Computed values

## ZrPt5Al [#12], (711) face
DFT-r2SCAN results
surface energy: 1.85 J/m2

## La2TiTe4Se [Pnma]
r²SCAN+rVV10 results
net spin moment: 0.00 μB/atom

## Hf2Nb4Ge3C4 [#187]
DFT-r2SCAN results
net spin moment: 0.00 μB/atom

## orthorhombic perovskite LaGaO3, (110) face
DFT-r2SCAN results
remark: perhaps lowered by a distortion
surface energy: 1.41 J/m2

## rock-salt VC [Fm-3m], no spin
DFT-r2SCAN results
computed band gap: 0.00 eV
experiment: VC (NaCl type, Fm-3m): band gap 0 eV (a metal, no gap)

## CsCoGeO4 [#33]
r²SCAN+U results
ρ_calc: 4.33 g/cc
energy above the lowest-energy combination of other phases: 46 meV/atom

## Tb2Br3 [#12], compare: elements
DFT (LDA) results
remark: 4f levels left out
LDA-calculated energy gap: 0.34 eV

## CsSc4S6 [#12]
DFT-r2SCAN results
computed band gap: 0.00 eV

## NiFeHfTi2Mo18S41 [#1]
DFT-r2SCAN results
rigidity modulus: 29 GPa
Young's modulus (Y): 73 GPa

## RuTeSe [#61], (001) face
DFT-r2SCAN results
surface energy: 0.77 J/m2

## Ni2In2O7 [#74]
DFT-HSE06 results
computed Eg^dir: 2.26 eV

## MnAs2 [#58]
DFT-r2SCAN results
ρ_calc: 6.12 g/cc
density of states at the Fermi level: 0.315 per eV per atom

## NiTh2N3 [Immm], (110) surface
r²SCAN+rVV10 results
surface energy: 1.58 J/m2

## LiZr2N3 [#164]
r²SCANh results
atomic volume: 11.8 Å³ per atom

## Cs2Pt2In [#164]
r²SCAN+rVV10 results
atomic volume: 42.7 Å³ per atom

## Cu3PSe4 [#121]
HSEsol results
atomic volume: 20.0 Å³ per atom
experiment: Cu3PSe4 (Pmn21): volume 20.39 Å³/atom (diffraction)

## MgPd2Pb [#225], (210) face
DFT-r2SCAN results
WF: 4.09 eV

## MgPt3In5Te [#42]
DFT-PBEsol results
atomic volume: 21.2 Å³ per atom

## CuTcO4 [#63]
r²SCAN+U+rVV10 results
net spin moment: 0.00 μB/atom

## Sr7Cu24HgO32 [Pmmm]
a learned potential, on a structure that the potential relaxed and DFT didn't results
mean atomic volume of the structure optimised with a machine-learned potential and not with DFT: 12.93 Å³ per atom
ΔEf with both energy and relaxation from an ML potential instead of DFT: -1.244 eV per atom
ΔE_MLIP vs. competing phases (MLIP-relaxed, not DFT-relaxed): 47 meV/atom

## LiTlF4 [#186]
DFT-r2SCAN results
ρ_calc: 6.20 g/cc
energy above the lowest-energy combination of other phases: 132 meV/atom
cohesive energy: 3.49 eV per atom

## Pu4Tc7Ge6 [Im-3m]
DFT-PBEsol results
heat of formation: -0.27 eV per atom

## ZrTaIr2SnSb [#115], (113) face
DFT-PBEsol results
surface energy: 2.14 J/m2

## LiGe3P3 [I4/m]
r²SCAN+rVV10 results
heat of formation: -0.13 eV per atom